Calculations on BaSrNiMoO6 [F-43m] with AM05 yield a volume of 12 Å³ per atom.
With r2SCAN, we obtain for Zr3TiNi4In2Sb2 [C2] a volume of 19 Å³ per atom.
Calculations on Nb10PtAu [P-1] with HSE06 yield a volume of 18 Å³ per atom.
With PBEsol, we obtain for Y2ZrCo2 [Immm] a volume of 20 Å³ per atom.
Calculations on Co5In2Ni [Cm] with r2SCAN yield a volume of 14 Å³ per atom.
With MACE-MPA-0 (machine-learned potential), we obtain for SrPd2As4 [I4/mmm] a volume of 24 Å³ per atom.
Experiment gives K2Ag2GeS4 (C2/c) a volume of 24.66 Å³/atom (diffraction). Calculations on K2Ag2GeS4 [Fddd] with r2SCAN yield a volume of 25 Å³ per atom.
With r2SCAN, we obtain for In3GaAl2P6 [C222] a volume of 23 Å³ per atom.
With optB88-vdW, we obtain for LiCaGaF6 [P312] a volume of 12 Å³ per atom.
With PET-MAD-S 1.6 (machine-learned potential), we obtain for Pd5Al6 [C2/m] a volume of 15 Å³ per atom.
Calculations on ZrTiI5Br [Cm] with optB88-vdW yield a volume of 36 Å³ per atom.
Measurements on GeI2 (P-6m2) find a volume of 32.94 Å³/atom (diffraction). With r2SCAN+rVV10, we obtain for GeI2 (germanium diiodide) [P-3m1] a volume of 36 Å³ per atom.